Simulation summary

## (11$\bar{2}$0) ordered Ta$_{0.5}$Nb$_{0.5}$C surface (space group R$\bar{3}$m, #166), film thickness 4.7 Å
GGA-PBEsol results
density of states within about 0.2 eV of the Fermi level: 0.617 states/eV per atom

## (010) W$_2$MoN$_3$ surface (space group Cm, #8), film thickness 7.2 Å
r2SCAN+D3(BJ)-ATM results
work function: 4.55 eV

## (11$\bar{2}$0) Ba$_2$N surface (space group R$\bar{3}$m, #166), film thickness 10.1 Å
GGA-PBE results
density of states within about 0.2 eV of the Fermi level: 0.451 states/eV per atom

## MoTaV2O8 (space group Cm)
AM05+U results
net moment: 0.42 μB per atom

## (11$\bar{2}$0) CoCu surface (space group P$\bar{6}$m2, #187), film thickness 6.1 Å
GGA-PBEsol results
density of states within about 0.2 eV of the Fermi level: 1.137 states/eV per atom
spin polarisation near the Fermi level: -71.90 %
largest spin moment on one atom: 1.811 μB

## Hg$_2$ZnTe$_2$S (space group Cm, #8)
GGA-PBE results
transverse speed of sound in a polycrystal: 1.562 km/s
elastic Debye temperature: 166.4 K

## (001) alpha-cristobalite SiO$_2$ surface (space group P4$_1$2$_1$2, #92), film thickness 5.3 Å
PW91 results
calculated smallest direct gap: 3.266 eV
measured: bulk SiO2 (P42/mnm): optical gap 8.75 eV (single crystal, 290 K, optical absorption threshold)

## TiRuIr2O8 (space group Pmmm), neutral Ru-on-Ir antisite (site 2 of 2), 24-atom cell
DFT-LDA results
density of states within about 0.4 eV of the Fermi level: 0.515 states/eV per atom
largest spin moment on one atom: 0.001 μB